First-principles data

Task: estimate the DFT-PBE result for In2GaAs3 in Cc, monoclinic ([001]–[010] shear strain: +4.5%).
Answer: average distance from each atom to its closest neighbor 2.554 Å, distance from gallium to the closest atom in its first coordination shell 2.489 Å and first-shell Ga bond distance (max.) 2.537 Å

Q: What does DFT-PBEsol give for Ag5NiSn2 in Pmm2, orthorhombic ([001]–[010] shear strain: +2.25%)?
A: The density of states within about 0.2 eV of the Fermi energy is 0.345 states/eV per atom, the E_strained − E_unstrained is 0.541 meV/atom and the stress in shear is 0.492 GPa.

Task: estimate the DFT-PBE result for TbN in Fm-3m.
Answer: average v_F 0.864 10⁵ m/s, VRH shear modulus G 111.8 GPa, Hill Young's modulus E_H 266.3 GPa, C11 294.4 GPa, C12 67.80 GPa and C44 110.9 GPa

Q: What does DFT-PBEsol give for Sr2TiSnO6 in I4/m, tetragonal (-4.5% biaxial strain parallel to (100), zero out-of-plane strain)?
A: The E_strained − E_unstrained is 75.86 meV/atom and the average in-plane stress (tensile positive) is -23.71 GPa.

Task: estimate the Stillinger-Weber (force field) result for HgZnSe2 in P3m1.
Answer: C44 17.42 GPa, Poisson's ratio (Voigt–Reuss–Hill average) 0.331, longitudinal acoustic velocity (polycrystalline average) 3.573 km/s, polycrystalline shear wave velocity 1.797 km/s and Debye temperature from elastic constants 204.5 K

Task: estimate the DFT-PBE result for V3Co3B in Fd-3m, cubic.
Answer: total magnetic moment per atom 0.00 μB/atom

When ZrSiO4 (I41/amd) is measured, the volume is 10.94 Å³/atom (diffraction).
Q: What does PBE+U+D3(BJ)-ATM give for zirconium silicate in P4/nbm, tetragonal?
A: The average volume per atom is 9.8 Å3/atom.

Q: What does PET-MAD-S 1.6 (machine-learned potential) give for Sn2Zn3SeTe4 in Cm (remark: without LO-TO splitting)?
A: The highest phonon wavenumber at q = 0 (without LO–TO splitting) is 252 cm-1.

Q: What does rVV10 give for Ta2Mo2SeTe7 in Pm, monoclinic (ε_biax = +1.5% in the (001) plane)?
A: The density of states within about 0.4 eV of the Fermi energy is 0.494 states/eV per atom, the E_strained − E_unstrained is 4.668 meV/atom and the average in-plane stress (tensile positive) is 1.920 GPa.

Q: What does PET-OMat-S+D3(BJ) (machine-learned potential) give for CaReH9 in P63/mmc, hexagonal?
A: The lowest zone-center optical phonon frequency (negative if imaginary) is -36.04 cm-1.

Task: estimate the SevenNet-0 (machine-learned potential) result for In3Ga2P2As3 in R3m, rhombohedral.
Answer: average volume per atom 26.0 Å3/atom

Task: estimate the DFT-r2SCAN result for CuAu-ordered Ga2AsSb in P-4m2, tetragonal.
Answer: average volume per atom 25.7 Å3/atom

Measurements on unstrained ZnCd3O4 (alloy, Fm-3m) find an optical gap of 2.8 eV.
Q: What does HSE06+D3(BJ)-ATM give for ZnCd3O4 in P-43m, cubic (ε_biax = -0.5% in the (001) plane)?
A: The calculated energy band gap is 1.20 eV.

Task: estimate the DFT-PBE result for Mg2ZnO3 in P-6m2, hexagonal (-1.2% uniaxial deformation along [1-100]).
Answer: average volume per atom 11.5 Å3/atom

Task: estimate the DFT-PBE result for palladium monotelluride in R-3m, rhombohedral (at the lattice parameters of PtTe).
Answer: density of states within about 0.2 eV of the Fermi energy 0.516 states/eV per atom and average v_F 7.313 10⁵ m/s

Q: What does DFT (LDA) give for HfMoZrTiO8 in P2?
A: The total magnetic moment per atom is 0.16 μB/atom.

Task: estimate the DFT-PBE result for FeIrNi2 in Pmm2, orthorhombic (+0.5% uniaxial deformation along [010]).
Answer: lattice parameter along the a axis 3.613 Å, cell parameter along the b axis 3.698 Å, lattice constant c 7.272 Å, ρ 12.49 g/cm3, average distance from each atom to its closest neighbor 2.527 Å and distance from iridium to the closest atom in its first coordination shell 2.558 Å

Q: What does DFT-PBEsol give for LiAgS2 in Pnnm, orthorhombic (+1.5% uniaxial deformation along [001])?
A: The average volume per atom is 18.0 Å3/atom.

Q: What does DFT-PBE give for MgZn6O7 in C2/m, monoclinic (at the lattice parameters of CdZn6O7) (remark: doubtful)?
A: The reciprocal of the direction-averaged inverse hole effective mass is 0.899 m_e.

Q: What does DFT-PBE give for MoPtSi in F-43m?
A: The ρ is 10.21 g/cm3, the average distance from each atom to its closest neighbor is 2.564 Å, the lattice parameter along the a axis is 5.921 Å and the Pt-site bond length averaged over the 8 nearest neighbours is 2.564 Å.

Task: estimate the PET-OMAD-S (machine-learned potential) result for Hg3SeTe2 in P3m1, trigonal (at the lattice parameters of Cd3SeTe2).
Answer: C44 9.69 GPa, Poisson's ratio (Voigt–Reuss–Hill average) 0.387, longitudinal acoustic velocity (polycrystalline average) 2.756 km/s, polycrystalline shear wave velocity 1.183 km/s and Debye temperature from elastic constants 125.2 K

Task: estimate the RPBE result for TaWO4 in Cmmm, orthorhombic (remark: doubtful: it includes the strain energy of another functional's geometry).
Answer: ΔE_f -2.00 eV/atom

Task: estimate the r2SCAN+rVV10 result for CdIn2GeO6 in P-6m2, hexagonal.
Answer: calculated energy band gap 0.00 eV

Q: What does PET-OMat-S (machine-learned potential) give for HfZr2NbO8 in P-4m2, tetragonal (+3% biaxial strain parallel to (110), zero out-of-plane strain)?
A: The E_strained − E_unstrained is 22.34 meV/atom and the average in-plane stress (tensile positive) is 9.632 GPa.

Task: estimate the GLLB-SC result for CdSnO2 in P4/nmm, tetragonal (at 2 GPa).
Answer: reciprocal of the direction-averaged inverse hole effective mass 0.746 m_e

Task: estimate the MS2 result for InAlPAs in Pmm2, orthorhombic (+2% uniaxial deformation along [100]).
Answer: calculated E_g (direct) 1.613 eV

Task: estimate the revPBE+D3(BJ) result for anatase-type tin dioxide (ε_biax = +1.2% in the (001) plane).
Answer: reciprocal of the direction-averaged inverse hole effective mass 2.841 m_e, E_strained − E_unstrained 2.746 meV/atom and average in-plane stress (tensile positive) 2.601 GPa

In the lab, MoN (P63mc) at ambient pressure shows a volume of 10.01 Å³/atom (diffraction).
Q: What does DFT-PBE give for NiAs-type molybdenum mononitride (at 10 GPa)?
A: The average volume per atom is 9.8 Å3/atom.

Task: estimate the MACE-MPA-0 (machine-learned potential) result for Cd4S3Te in P3m1.
Answer: ΔE_f -0.57 eV/atom

Task: estimate the PET-OMat-S (machine-learned potential) result for CsCl-type ruthenium monosilicide in Pm-3m, cubic.
Answer: average volume per atom 12.7 Å3/atom

Q: What does DFT-PBEsol give for InB2Sb2As in Imm2?
A: The VRH shear modulus G is 54.75 GPa, the Hill Young's modulus E_H is 134.9 GPa, the Poisson's ratio (Voigt–Reuss–Hill average) is 0.232, the empirically estimated Vickers hardness is 8.267 GPa, the longitudinal acoustic velocity (polycrystalline average) is 5.085 km/s and the polycrystalline shear wave velocity is 3.004 km/s.

When TiCu (amorphous) is measured, the density is 6.25 g/cm³.
Task: estimate the DFT-PBE result for B2 TiCu in Pm-3m (started as P4/mmm).
Answer: ρ 6.360 g/cm3, average distance from each atom to its closest neighbor 2.663 Å, lattice parameter along the a axis 3.075 Å and d_min(Cu–any atom) 2.663 Å